Compound; Space group; System; Method; Result; experimental value
ordered Sn₀.₅Ge₂.₅Pb₂; Imm2, orthorhombic; -; GGA-PBEsol; "density ρ 7.066 g/cm3; average nearest-neighbor distance ⟨dNN⟩ 2.700 Å; unit-cell edge length a 4.435 Å; b 22.14 Å; c 6.275 Å; ⟨d⟩ from the Pb site to its 4 NNs 2.727 Å"; -
zinc thiogallate; R3̄m, rhombohedral; -; PBE+D3(BJ); "density ρ 3.934 g/cm3; average nearest-neighbor distance ⟨dNN⟩ 2.281 Å; unit-cell edge length a 3.669 Å; c 36.19 Å; shortest interatomic distance involving Ga 2.197 Å"; ZnGa2S4 (thiogallate, I-4): density = 3.8 g/cm³
CsCl-type iron monoaluminide; -; +2% isotropic strain within the (110) plane; GGA-PBEsol; "density ρ 5.803 g/cm3; average nearest-neighbor distance ⟨dNN⟩ 2.463 Å; shortest Al–X distance (X in the first shell) 2.463 Å; longest Al–neighbour distance in the first coordination sphere 2.513 Å"; unstrained FeAl (Pm-3m): density = 5.56 g/cm³
Pb₂HfTiO₆; P4mm, tetragonal; -; GGA-PBE; "density ρ 8.854 g/cm3; average nearest-neighbor distance ⟨dNN⟩ 2.078 Å; unit-cell edge length a 4.029 Å; ⟨d⟩ from the Hf site to its 5 NNs 2.039 Å"; -
ordered ReSe₁.₅Te₀.₅; P3̄m1, trigonal; -; PBE+D3(BJ); "density ρ 10.15 g/cm3; average nearest-neighbor distance ⟨dNN⟩ 2.554 Å; unit-cell edge length a 3.270 Å; ⟨d⟩ from the Re site to its 6 NNs 2.578 Å"; -
Zn₆SSe₃Te₂; P3m1, trigonal; -; r²SCAN; "density ρ 5.266 g/cm3; average nearest-neighbor distance ⟨dNN⟩ 2.458 Å; unit-cell edge length a 4.075 Å; c 20.10 Å; ⟨d⟩ from the Zn site to its 4 NNs 2.504 Å"; -
MoTi₂NbN₄; P2/m, monoclinic; -; GGA-PBEsol; "density ρ 7.269 g/cm3; average nearest-neighbor distance ⟨dNN⟩ 2.112 Å; unit-cell edge length a 5.183 Å; b 3.007 Å; c 5.287 Å; conventional unit-cell parameter β 109.2 degrees"; -
tungsten trioxide; Pm3̄m, cubic; +1% [001] uniaxial strain; GGA-PBEsol; "density ρ 6.911 g/cm3; average nearest-neighbor distance ⟨dNN⟩ 1.908 Å; shortest W–X distance (X in the first shell) 1.903 Å; longest W–neighbour distance in the first coordination sphere 1.923 Å; average transverse strain -0.065 %"; unstrained WO3 (P21/c): density = 7.16 g/cm³
RbNaGeF6; P3m1; -; GGA-PBE; "density ρ 3.181 g/cm3; average nearest-neighbor distance ⟨dNN⟩ 2.001 Å; unit-cell edge length a 5.721 Å; c 5.433 Å; ⟨d⟩ from the Na site to its 12 NNs 2.875 Å"; -
Mn₃Co₃GaSn; P4mm, tetragonal; -; GGA-PBEsol; "density ρ 8.882 g/cm3; average nearest-neighbor distance ⟨dNN⟩ 2.477 Å; unit-cell edge length a 3.888 Å; c 6.555 Å; ⟨d⟩ from the Sn site to its 12 NNs 2.658 Å"; -
cobalt monogermanide; Pm3̄m, cubic; -; GGA-PBEsol; "density ρ 9.133 g/cm3; average nearest-neighbor distance ⟨dNN⟩ 2.495 Å; unit-cell edge length a 2.881 Å; ⟨d⟩ from the Ge site to its 8 NNs 2.495 Å"; CoGe (Ni3Sn4 type, C2/m): density = 8.24 g/cm³ (pycnometric)
Ta₃Si₃CGe₅; P3m1, trigonal; -; GGA-PBEsol; "density ρ 7.083 g/cm3; average nearest-neighbor distance ⟨dNN⟩ 2.319 Å; unit-cell edge length a 3.598 Å; mean distance between the Ta site and its first-shell neighbors 2.376 Å"; -
SbBN2; P-6m2; -; rev-vdW-DF2; "density ρ 4.493 g/cm3; average nearest-neighbor distance ⟨dNN⟩ 1.871 Å; unit-cell edge length a 3.055 Å; c 22.02 Å; ⟨d⟩ from the Sb site to its 3 NNs 1.979 Å"; -
TiCo; Pm3̄m, cubic; -; GGA-PBEsol; "density ρ 7.009 g/cm3; average nearest-neighbor distance ⟨dNN⟩ 2.542 Å; unit-cell edge length a 2.936 Å; ⟨d⟩ from the Ti site to its 8 NNs 2.542 Å"; a = 2.986 Å (powder, X-ray diffraction)
yttrium pyrogermanate; C2/m, monoclinic; -; GGA-PBEsol; "density ρ 4.689 g/cm3; average nearest-neighbor distance ⟨dNN⟩ 1.842 Å; unit-cell edge length a 6.968 Å; b 9.121 Å; c 4.959 Å; conventional unit-cell parameter β 102.1 degrees"; -
CoBr2; C2/m; -; rev-vdW-DF2; "density ρ 5.173 g/cm3; average nearest-neighbor distance ⟨dNN⟩ 2.544 Å; unit-cell edge length a 6.421 Å; b 3.691 Å; c 5.926 Å; conventional unit-cell parameter β 90.27 degrees"; CoBr2 (hexagonal, P-3m1): density = 4.909 g/cm³ (298 K)
CoAuSn₄; C2/m, monoclinic; -; rev-vdW-DF2; "density ρ 9.097 g/cm3; average nearest-neighbor distance ⟨dNN⟩ 2.797 Å; unit-cell edge length a 12.80 Å; b 3.111 Å; c 6.961 Å; conventional unit-cell parameter β 105.8 degrees"; -
WReO6; P4/mmm; -; GGA-PBE; "density ρ 6.973 g/cm3; average nearest-neighbor distance ⟨dNN⟩ 1.899 Å; unit-cell edge length a 3.813 Å; c 7.631 Å; ⟨d⟩ from the Re site to its 6 NNs 1.900 Å"; -
KYCo₂O₆; P4/mmm, tetragonal; -; GGA-PBEsol; "density ρ 5.457 g/cm3; average nearest-neighbor distance ⟨dNN⟩ 1.998 Å; unit-cell edge length a 5.400 Å; c 3.568 Å; ⟨d⟩ from the Y site to its 12 NNs 2.536 Å"; -
Al3B3N5Sb; P3m1; -; rev-vdW-DF2; "density ρ 3.154 g/cm3; average nearest-neighbor distance ⟨dNN⟩ 1.779 Å; unit-cell edge length a 2.993 Å; c 20.71 Å; ⟨d⟩ from the Sb site to its 3 NNs 2.339 Å"; -
MnPdNi₂; P4mm, tetragonal; -; GGA-PBE; "density ρ 8.991 g/cm3; average nearest-neighbor distance ⟨dNN⟩ 2.550 Å; unit-cell edge length a 2.782 Å; c 13.30 Å; mean distance between the Ni site and its first-shell neighbors 2.633 Å"; -
lutetium monoselenide; P6₃mc, hexagonal; -; GGA-PBEsol; "density ρ 7.517 g/cm3; average nearest-neighbor distance ⟨dNN⟩ 2.678 Å; unit-cell edge length a 3.966 Å; c 8.234 Å; shortest interatomic distance involving Lu 2.678 Å"; -
TiMoSSe3; P3m1; -; rev-vdW-DF2; "density ρ 5.591 g/cm3; average nearest-neighbor distance ⟨dNN⟩ 2.510 Å; unit-cell edge length a 3.343 Å; c 12.66 Å; ⟨d⟩ from the Ti site to its 6 NNs 2.541 Å"; -
FeRu; Pm3̄m, cubic; -; GGA-PBEsol; "density ρ 10.45 g/cm3; average nearest-neighbor distance ⟨dNN⟩ 2.530 Å; unit-cell edge length a 2.922 Å; ⟨d⟩ from the Fe site to its 8 NNs 2.530 Å"; -